Computed values

We ran MPB, on r2SCAN with the gap of HSE06 on TiSr2Na4As4 [Cmc21, no. 36] and found that its short-wavelength limit of anomalous group-velocity dispersion in a waveguide is 1016 nm. We ran DFT (r2SCAN) on Ga2Mg3Si2 [Immm, no. 71] and found that its V/N is 19.3 Å³ per atom. We ran hybrid DFT (HSE06) on Y3Ga5O12 [Ia-3d] and found that its theoretical band gap is 5.36 eV. Experimentally, it has an optical gap of 5.93 eV (8 K, host exciton peak). We ran DFT (r2SCAN) on Zr3GeN2 [P63/mmc] and found that its total magnetic moment per atom is 0.00 μ_B/atom. We ran DFT (r2SCAN) on BaSiN2 [Cmce] and found that its lattice thermal conductivity along the most conductive direction at 300 K (BTE, r2SCAN) is 10.10 W/(m·K). When SnHgS3 [P21/m, no. 11] is calculated with DFT (r2SCAN), the ΔHf is -0.35 eV/atom. We ran r2SCAN+rVV10 on the (22-1) surface of C8N2F4 [C2] (remark: may be polar) and found that its surface energy γ is 0.16 J/m2. When Dy2O2CN2 [P-3m1, no. 164] is calculated with hybrid DFT (HSE06) (remark: 4f levels left out), the theoretical smallest direct gap is 5.18 eV. We ran derived from AMSET without the carriers' screening of phonons (r2SCAN's bands fitted to HSE06's, with spin-orbit coupling), and from the phonons' Boltzmann equation (r2SCAN+rVV10) on Sc3InS6 [R3] and found that its peak p-type ZT at 600 K with the lattice thermal conductivity scaled from 300 K is 0.192. We ran DFT (r2SCAN) on Sr4Ga3Ge [Pmm2] and found that its total magnetic moment per atom is 0.00 μ_B/atom. When Ti2HfN [C2/m, no. 12] is calculated with Meep, on r2SCAN, the dense L/S contrast of the mask is 94.7 % and the mask's best-focus shift between two pitches is 7.4 nm. We ran r2SCAN+rVV10 on BiSn2Ba [P4/mmm, no. 123] and found that its V/N is 31.2 Å³ per atom.